According to MACE-MPA-0 (machine-learned potential), hexagonal niobium monocarbide in P6̄m2, hexagonal has a volume of 11.8 Å³/atom. Experimentally, NbC (Fm-3m) has a volume of 11.16 Å³/atom (diffraction).

At the GFN1-xTB (tight binding) level, orthorhombic Mo₂WNbS₈ in Pmm2, orthorhombic (-3% uniaxial strain along [100]) shows a volume of 16.8 Å³/atom.

According to DFT (PBEsol), tetragonal Ti₃Sr₂BaO₉ in P4/mmm, tetragonal (-1.5% uniaxial strain along [110]) has a volume of 12.0 Å³/atom.

According to SevenNet-0 (machine-learned potential), W2CoCu in P4/mmm has a volume of 13.9 Å³/atom.

According to DFT-LDA, monoclinic BiSbI in Cm, monoclinic has a volume of 34.2 Å³/atom.

At the SevenNet-l3i5 (machine-learned potential) level, monoclinic AlIn₅N₆ in Cm, monoclinic (at 2.5 GPa) shows a volume of 14.8 Å³/atom.

At the DFT (PBE) level, AgIn in P4/mmm shows a volume of 21.3 Å³/atom.

At the PBE+D3(BJ) level, cubic boron antimonide in F4̄3m, cubic shows a volume of 18.3 Å³/atom.

At the DFT (PBEsol) level, cubic titanium dioxide in Fd3̄m, cubic shows a volume of 24.3 Å³/atom. In the lab, TiO2 (P42/mnm) shows a volume of 10.41 Å³/atom (diffraction).

According to rev-vdW-DF2, FeBr2 in P42/mnm (remark: not the ground state) has a volume of 24.3 Å³/atom. In the lab, FeBr2 (P-3m1) shows a volume of 25.63 Å³/atom (293 K, diffraction).

According to Stillinger-Weber (force field), Zn6S2Se3Te in Cm (-1.2% uniaxial strain along [010]) has a volume of 22.7 Å³/atom.

According to DFT (PBEsol), L10 iron palladium in P4/mmm, tetragonal has a volume of 13.2 Å³/atom.